Simulation summary

According to PET-OMAD-S+D3(BJ) (machine-learned potential), carbon (C) (No. 227) (-1% biaxial strain in the (001) plane) has a mean phonon thermal conductivity κph at a temperature of 300 K of 2291 W/(m·K), a lattice thermal conductivity perpendicular to the c axis at room temperature of 2283 W/(m·K), a lattice thermal conductivity in the c direction at room temperature of 2306 W/(m·K) and a Tr(κL)/3 at room temperature with zero isotopic mass variance of 3033 W/(m·K). In experiments on unstrained C (Fd-3m), the thermal conductivity is 2200 W/(m K) (300 K). In experiments on unstrained C (diamond, Fd-3m), the thermal conductivity is 2000 W/(m K) (type I) and the thermal conductivity is 2000 W/(m K) (293 K). According to PET-OMat-S (machine-learned potential), half-Heusler VCoSn (remark: doubtful) has a mean phonon thermal conductivity κph at a temperature of 300 K of 11.55 W/(m·K) and a Tr(κL)/3 at room temperature with zero isotopic mass variance of 11.75 W/(m·K). According to PET-OMAD-S (machine-learned potential), zinc-blende aluminum monophosphide (No. 216) (+1.5% biaxial strain in the (001) plane) has a mean phonon thermal conductivity κph at a temperature of 300 K of 83.15 W/(m·K), a lattice thermal conductivity perpendicular to the c axis at room temperature of 84.08 W/(m·K), a lattice thermal conductivity in the c direction at room temperature of 81.29 W/(m·K) and a Tr(κL)/3 at room temperature with zero isotopic mass variance of 83.15 W/(m·K). In experiments on unstrained AlP (F-43m), the thermal conductivity is 0.9 W/(cm K) (300 K). In experiments on unstrained AlP (cubic, F-43m), the thermal conductivity is 92 W/(m K). According to PET-MAD-S 1.6 (machine-learned potential), Al2 In1 N3 (No. 164) has a mean phonon thermal conductivity κph at a temperature of 300 K of 10.94 W/(m·K), a lattice thermal conductivity perpendicular to the c axis at room temperature of 11.14 W/(m·K), a lattice thermal conductivity in the c direction at room temperature of 10.53 W/(m·K) and a Tr(κL)/3 at room temperature with zero isotopic mass variance of 10.95 W/(m·K). According to PET-OMAD-S+D3(BJ) (machine-learned potential), O3-lithium cobalt dioxide (-2% biaxial strain in the (10-10) plane) has a mean phonon thermal conductivity κph at a temperature of 300 K of 38.94 W/(m·K), a lattice thermal conductivity perpendicular to the c axis at room temperature of 52.62 W/(m·K), a lattice thermal conductivity in the c direction at room temperature of 11.59 W/(m·K) and a Tr(κL)/3 at room temperature with zero isotopic mass variance of 39.92 W/(m·K). When unstrained LiCoO2 (R-3m) is measured, the thermal conductivity is 4 W/(m K) (polycrystal, 280 K, steady-state). At the PET-OMAD-S+D3(BJ) (machine-learned potential) level, zinc-blende ZnS (No. 216) (at 3 GPa) shows a mean phonon thermal conductivity κph at a temperature of 300 K of 44.07 W/(m·K) and a Tr(κL)/3 at room temperature with zero isotopic mass variance of 51.92 W/(m·K). Measurements on ZnS (F-43m) at ambient pressure find a thermal conductivity of 27.2 W/(m K) (298 K, multispectral-grade CVD). At the PET-OMAD-S (machine-learned potential) level, 3C-SiC (F-43m) (-3% uniaxial strain along [001]) shows a mean phonon thermal conductivity κph at a temperature of 300 K of 494.8 W/(m·K), a lattice thermal conductivity perpendicular to the c axis at room temperature of 506.1 W/(m·K), a lattice thermal conductivity in the c direction at room temperature of 472.3 W/(m·K) and a Tr(κL)/3 at room temperature with zero isotopic mass variance of 581.6 W/(m·K). Experimentally, unstrained SiC (3C, F-43m) has a thermal conductivity of 5 W/(cm K) (298 K). Experimentally, unstrained SiC (β, F-43m) has a thermal conductivity of 4.9 W/(cm K). According to PET-MAD-S 1.6 (machine-learned potential), Ruddlesden-Popper distrontium titanate has a mean phonon thermal conductivity κph at a temperature of 300 K of 6.018 W/(m·K), a lattice thermal conductivity perpendicular to the c axis at room temperature of 6.724 W/(m·K), a lattice thermal conductivity in the c direction at room temperature of 4.608 W/(m·K) and a Tr(κL)/3 at room temperature with zero isotopic mass variance of 6.039 W/(m·K). Experimentally, Sr2TiO4 (I4/mmm) has a thermal conductivity of 2.9 W/(m K) (film, 200 nm, along c, 295 K, time-domain thermoreflectance). According to GGA-PBEsol, delafossite copper(I) gallium oxide (No. 166) (at 5 GPa) (remark: doubtful) has a mean phonon thermal conductivity κph at a temperature of 300 K of 32.70 W/(m·K), a lattice thermal conductivity in the c direction at room temperature of 44.96 W/(m·K) and a Tr(κL)/3 at room temperature with zero isotopic mass variance of 33.29 W/(m·K). According to PET-MAD-S 1.6 (machine-learned potential), antifluorite Li2Se (Fm-3m) (-1% uniaxial strain along [111]) has a mean phonon thermal conductivity κph at a temperature of 300 K of 12.01 W/(m·K), a lattice thermal conductivity perpendicular to the c axis at room temperature of 11.93 W/(m·K), a lattice thermal conductivity in the c direction at room temperature of 12.17 W/(m·K) and a Tr(κL)/3 at room temperature with zero isotopic mass variance of 13.16 W/(m·K). At the PET-MAD-S 1.6 (machine-learned potential) level, hexagonal La2O3 (P-3m1) shows a mean phonon thermal conductivity κph at a temperature of 300 K of 3.233 W/(m·K), a lattice thermal conductivity perpendicular to the c axis at room temperature of 3.441 W/(m·K), a lattice thermal conductivity in the c direction at room temperature of 2.818 W/(m·K) and a Tr(κL)/3 at room temperature with zero isotopic mass variance of 3.234 W/(m·K). At the GGA-PBEsol level, ordered Mg0.5Zn0.5O (No. 123) shows a mean phonon thermal conductivity κph at a temperature of 300 K of 16.81 W/(m·K), a lattice thermal conductivity perpendicular to the c axis at room temperature of 17.04 W/(m·K), a lattice thermal conductivity in the c direction at room temperature of 16.36 W/(m·K) and a Tr(κL)/3 at room temperature with zero isotopic mass variance of 17.23 W/(m·K).